Experiment gives ZnK2Se2 (Ibam) a band gap of 3.4 eV (powder, diffuse reflectance). Within DFT-HSE06, ZnK₂Se₂ in Ibam, orthorhombic is found to have a computed Eg (direct) of 3.21 eV.
Within DFT-HSE06, W₂Rb₃O₈ in C2/m, monoclinic is found to have a computed Eg (direct) of 2.64 eV.
Within DFT-HSE06, Tb2ZnS4 in Pnma (remark: 4f levels left out) is found to have a computed Eg (direct) of 3.30 eV.
Ta₄Ba₅O₁₅ in P3̄m1, trigonal was studied in DFT-HSE06, where its computed Eg (direct) equals 4.58 eV.
Al₃YSrO₇ in Cmm2, orthorhombic was studied in DFT-HSE06, where its computed Eg (direct) equals 6.20 eV, its mass per unit volume equals 3.96 g/cc and its formation energy ΔEcp relative to the most competing phases equals 18 meV atom⁻¹.
GeB₂O₄ in Ama2, orthorhombic was studied in DFT-HSE06, where its computed Eg (direct) equals 5.66 eV and its computed Eg (with SOC) equals 5.53 eV.
Within DFT-HSE06, Hg2In4Sn2SeS11 in C2/m is found to have a computed Eg (direct) of 1.67 eV.
Within DFT-HSE06, HfBeN₂ in P3m1, trigonal is found to have a computed Eg (direct) of 3.89 eV and a computed Eg (with SOC) of 3.05 eV.